Simulation summary

At the PBEsol level, Pb1 Pr1 Pt1 (space group F-43m, No. 216) (remark: 4f levels left out) shows a theoretical E_gap of 0.00 eV. At the r2SCAN level, Ba2 Lu1 O5 (space group C2/m, No. 12) (remark: the magnetic order is undecided) shows a total magnetic moment per atom of 0.12 μ_B/atom. According to r2SCAN+U+rVV10, Ba8 Cd1 Mg1 Mo2 O24 Ru2 Sc2 (space group Pmm2, No. 25) has a bulk elastic modulus of 151 GPa. At the r2SCAN+rVV10 level, zinc blende SiC (110) shows an E_vac − E_VBM of 5.70 eV. As measured, SiC (cubic, F-43m) has an ionisation energy of 7 eV (photoemission threshold). According to r2SCAN, Ba1 O3 Zr1 (space group I4/mcm, No. 140) has a shear modulus of 97 GPa and a Young's modulus of 243 GPa. Experimentally, Ba1 O3 Zr1 (Pm-3m) has a shear modulus of 103 GPa and a Young's modulus of 240.5 GPa (polycrystal, 96% dense, 298 K). At the r2SCAN level, Ge1 Pt1 Y1 (space group Imm2, No. 44) shows a bulk elastic modulus of 120 GPa. At the PBEsol+DMFT at 600 K, paramagnetic level, O4 Ru2 Sr1 (space group I41/amd, No. 141) (double counting: following, bands: pbesol, kelvin: 600) shows an energy gap from paramagnetic DMFT of 0.0 eV, a DMFT mass enhancement of 2.16, a Sommerfeld coefficient γ per formula unit from DMFT of 23.0 mJ/(mol K²), a largest long-lived local moment along one axis in paramagnetic DMFT of 0.54 μ_B and a largest instantaneous local magnetic moment along one axis from DMFT of 1.39 μ_B. At the r2SCAN level, Fe4 Lu1 Si2 (space group Pnnm, No. 58) shows a bulk elastic modulus of 136 GPa. According to r2SCAN, MgSiF6 (space group R-3) has an ε_elec from r2SCAN of 1.89. At the r2SCAN+rVV10 level, ordered In0.5Ga1.5S3 (space group Pc, No. 7) shows a calculated density of 3.83 g/cm^3, a decomposition energy (negative if stable) of 13 meV atom⁻¹ and an atomisation energy per atom of 3.82 eV per atom. According to r2SCAN+rVV10, Bi1 In1 O3 (space group P21, No. 4) has a volume of 15.4 A^3/atom. As measured, Bi1 In1 O3 (Pna21) has a volume of 13.99 Å³/atom (diffraction). According to r2SCAN, Mn2 Na3 P3 (space group P-1, No. 2) has an E_f of -0.65 eV per atom. According to HSE06, Li2 Ni1 O5 Sc2 (space group R3m, No. 160) has a theoretical E_gap of 3.88 eV. According to r2SCAN, N2 Pt1 S2 Sr3 (space group P1, No. 1) has an E_f of -1.47 eV per atom. At the r2SCAN+rVV10 level, Ca1 K3 Te7 Y3 (space group R3m, No. 160) shows a first-stage gravimetric tellurium release capacity of 43.6 %. At the r2SCAN level, the (110) surface of SrCaFeNbO6 (space group C2/c) (remark: may be polar) shows a γ_surf of 1.22 J/m2.